crystal & symmetry & case & functional & remark & result & lab value \\
\hline
trigonal Sr$_{3}$O$_{2}$Se & P-3m1, no. 164 & - & MACE-MPA-0+D3(BJ) (machine-learned potential) & - & incompressibility 63 GPa & - \\
cubic GeO$_{2}$ & Pa-3, no. 205 & at 12 gigapascals & DFT-PBEsol & - & minimum optical phonon frequency ω$_{min}$ at the Γ point (imaginary modes negative) 183.6 cm-1 & - \\
rhombohedral Pb$_{2}$SSe & R-3m, no. 166 & - & DFT-PBEsol & - & V/N 27.0 Å³/atom & - \\
Co2AgCu & P-6m2 & - & DFT (LDA) & - & density of states within about 0.2 eV of the Fermi energy 1.121 states/eV per atom; avg. Fermi velocity v$_{F}$ 2.856 10⁵ m/s; near-E$_{F}$ spin polarization -68.93 %; maximum site-projected spin moment 1.491 Bohr magnetons & - \\
orthorhombic W$_{3}$MoS$_{8}$ & Imm2, no. 44 & - & DFT-PBE & - & theoretical E$_{gap}$ 0.87 eV & Mo0.25W0.75S2 (alloy, P63/mmc): band gap 2.27 eV (1 layer, 300 K, scanning tunnelling spectroscopy) \\
tetragonal Co$_{3}$Pt$_{2}$Ni$_{3}$ & P4mm, no. 99 & - & WC & - & density of states within about 0.2 eV of the Fermi energy 1.153 states/eV per atom; near-E$_{F}$ spin polarization -56.65 %; maximum site-projected spin moment 1.797 Bohr magnetons & - \\
trigonal WNbS$_{3}$Te & P3m1, no. 156 & - & PBE+D3(BJ) & - & heat of formation -0.84 eV/atom & - \\
tetragonal Ti$_{8}$N$_{5}$ & P-4m2, no. 115 & - & GFN1-xTB (tight binding) & - & V/N 11.3 Å³/atom & - \\
MgCd3Sn4O8 & P3m1 & - & HSE06@PBE & - & theoretical E$_{gap}$ 0.86 eV & - \\
InGaSe$_{2}$ & - & 2D slab, in-plane strain: +0.75%, biaxial & LAK & - & theoretical E$_{gap}$ 1.71 eV & - \\
trigonal CdZnSeTe & P3m1, no. 156 & - & DFT-PBEsol & doubtful & ⟨ε$_{∞}$⟩ 8.524; polarization-averaged long-wavelength refractive index 2.920 & - \\
rhombohedral Pb$_{6}$SnS$_{7}$ & R-3, no. 148 & - & DFT-PBE & doubtful: it includes the strain energy of another functional's geometry & heat of formation -0.52 eV/atom & - \\
trigonal Al$_{4}$TeSe$_{2}$S & P3m1, no. 156 & - & vdW-DF-cx & - & electron band mass 0.46 m₀ & - \\
monoclinic SnPSe$_{3}$ & P2$_{1}$/c, no. 14 & - & DFT-PBE & - & theoretical E$_{gap}$ 1.29 eV & band gap 1.73 eV (single crystal) \\
rhombohedral NaBiZr$_{2}$O$_{6}$ & R3, no. 146 & -2% biaxial strain parallel to (10-10) & DFT (r2SCAN) & - & minimum optical phonon frequency ω$_{min}$ at the Γ point (imaginary modes negative) 113.2 cm-1; ⟨ε$_{∞}$⟩ 4.845; polarization-averaged long-wavelength refractive index 2.201 & - \\
trigonal K$_{2}$IrF$_{6}$ & P-3m1, no. 164 & - & DFT-PBEsol & - & V/N 14.7 Å³/atom & volume 15.00 Å³/atom (diffraction) \\